Calculated properties

With PET-OMAD-S (machine-learned potential), we obtain for neutral antisite indium on the antimony sublattice in trigonal InAlNSb (P3m1) (36-atom supercell, referenced to the pure elements) an E_form of 0.78 eV. Calculations on orthorhombic CoWP (Pnma) with DFT-PBE yield a lattice parameter a of 5.786 Å, a length of lattice vector b of 3.754 Å, a unit-cell parameter c of 6.747 Å, a D_calc of 12.41 g/cc, an average nearest-neighbor distance ⟨d_NN⟩ of 2.251 Å and a shortest interatomic distance d_min of 2.186 Å. With vdW-DF-C09, we obtain for monoclinic RuCo4 (C2/m) (remark: doubtful: it includes the strain energy of another functional's geometry) an E_form of 0.12 eV atom⁻¹. With MACE-MPA-0+D3(BJ) (machine-learned potential), we obtain for orthorhombic LaScO3 (Pnma) an average volume per atom of 13.3 Å³/atom. In experiments on it, the volume is 13.31 Å³/atom (diffraction). Calculations on an ultrathin sheet of monoclinic W3MoS8 (Cm) (1L) with PBE+D3(BJ) yield a directionally averaged hole effective mass (harmonic mean) of 0.454 m_0. With DFT-PBEsol, we obtain for a (10-10)-oriented surface of hexagonal InAlO3 (P6_3/mmc) (film thickness 5.6 Å) an E_vac − E_VBM of 6.07 eV. With DFT (LDA), we obtain for an ultrathin sheet of trigonal InGaSe2 (P-3m1) (3-layer stack) (remark: doubtful) an EA of 5.03 eV. Calculations on a (001)-oriented surface of diamond cubic Sn (H-terminated 16.4 Å slab) with DFT-PBEsol yield an EA of 4.48 eV. With DFT-r2SCAN, we obtain for a neutral missing carbon atom in rhombohedral K2CaC2O6 (R-3m) (33-atom supercell) a total magnetic moment per cell of 2 μ_B and a max. atomic spin moment m_s of 0.761 μ_B. Calculations on a (11-20)-oriented surface of trigonal HfSiC2 (P3m1) (film thickness 8.4 Å) with DFT-r2SCAN yield an average nearest-neighbor distance ⟨d_NN⟩ of 1.909 Å, a film thickness measured between the outermost atomic centers of 7.055 Å and a shortest interatomic distance d_min of 1.781 Å. Calculations on the neutral fluorine interstitial in hexagonal PbS (P6_3mc) (supercell of 36 atoms, under lead-rich conditions) with rev-vdW-DF2 (remark: doubtful) yield an E_form of -2.33 eV. With DFT-PBE, we obtain for ScF3 (R-3c) (remark: doubtful: the cell may not be fully relaxed) a D_calc of 2.542 g/cc, a lattice parameter a of 5.728 Å and a unit-cell parameter c of 14.06 Å. Experimentally, it has a density of 2.62 g/cm³.